{"compound": "W2MoPt", "space_group": "P2_1/m", "method": "r²SCAN", "58.4 nm reflectivity calculated with time-dependent DFT [%]": 37.5, "30.4 nm reflectivity calculated with time-dependent DFT [%]": 1.76, "TD-DFT optical penetration depth δ_p at λ = 58.4 nm [nm]": 4.8, "TD-DFT optical penetration depth δ_p at λ = 30.4 nm [nm]": 9.0}
{"compound": "Cs2Cu3Se3", "space_group": "Cm", "method": "r2SCAN+rVV10", "D_calc [g/cm³]": 5.56, "decomposition energy ΔE_d (compound minus competing phases) [meV per atom]": 47, "E_coh [eV/atom]": 3.44, "DOS at E_F [per eV per atom]": 0.42}
{"compound": "Cu3NiS8", "space_group": "R-3", "method": "r2SCAN, from the optical spectrum", "ω_p,intra [eV]": 3.80}
{"compound": "KZnAs", "space_group": "P63/mmc", "method": "r2SCAN, averaged at 300 K", "average effective mass of holes [m0]": 0.401}
{"compound": "ScInSi2Te6", "space_group": "R3", "method": "r²SCAN", "total magnetic moment per atom [Bohr magnetons per atom]": 0.00}
{"compound": "Pd5Al3", "space_group": "Pbam", "method": "r²SCAN", "D_calc [g/cm³]": 8.91, "decomposition energy ΔE_d (compound minus competing phases) [meV per atom]": 0, "E_coh [eV/atom]": 4.76, "DOS at E_F [per eV per atom]": 0.35, "observed": "density 9.073 g/cm³ (X-ray)"}
{"compound": "Ba2ScPaO6", "space_group": "I4/m", "method": "DD-r2SCANH with spin-orbit coupling", "E_g^dir − E_g (DD-r2SCANH) [eV]": 0.06}
{"compound": "Ba2HfNbN4", "space_group": "P4mm", "method": "r²SCAN", "mean atomic volume [Å3/atom]": 17.5}
{"compound": "LaTiSi3", "space_group": "P6_3/mmc", "method": "PBEsol", "ρ_el-ph (T = 300 K, lowest-resistivity direction) [uOhm cm]": 25.26, "electrical resistivity anisotropy ratio (max/min)": 1.05, "phonon-limited electrical resistivity at 77 K from the Ziman formula [uOhm cm]": 2.29, "phonon-limited TCR at 300 K [% per K]": 0.41, "τ_Drude(300 K) [fs]": 24.8, "plasma frequency (PBEsol) [eV]": 2.77}
{"compound": "BaAgP", "space_group": "P6_3/mmc", "method": "r2SCAN+rVV10", "calculated smallest direct band-gap energy E_g,dir [eV]": 0.82}
{"compound": "rock-salt YbS", "space_group": "Fm-3m", "method": "r2SCAN+rVV10", "mean atomic volume [Å3/atom]": 21.1, "observed": "volume 22.87 Å³/atom (diffraction)"}
{"compound": "PbTiO3", "space_group": "Cmcm", "method": "r2SCAN+rVV10", "remark": "without LO-TO splitting", "highest Γ-point phonon frequency [cm-1]": 721, "observed": "PbTiO3 (tetragonal, P4mm): highest zone-centre phonon 794 cm⁻¹ (single crystal, A1(LO3) mode, Raman)"}
{"compound": "Y2TeI", "space_group": "R-3m", "method": "r2SCAN+rVV10", "D_calc [g/cm³]": 5.93, "decomposition energy ΔE_d (compound minus competing phases) [meV per atom]": 252, "E_coh [eV/atom]": 4.27, "DOS at E_F [per eV per atom]": 0.55}
{"compound": "Rb2Po2O5", "space_group": "Ima2", "method": "HSE06", "calculated band gap [eV]": 3.49}
{"compound": "K2MoO4(CO2)", "space_group": "C2", "method": "HSE06", "calculated smallest direct band-gap energy E_g,dir [eV]": 6.15}
{"compound": "LiBiSb2", "space_group": "P-3m1", "method": "r2SCAN, from the optical spectrum", "ω_p,intra [eV]": 9.73}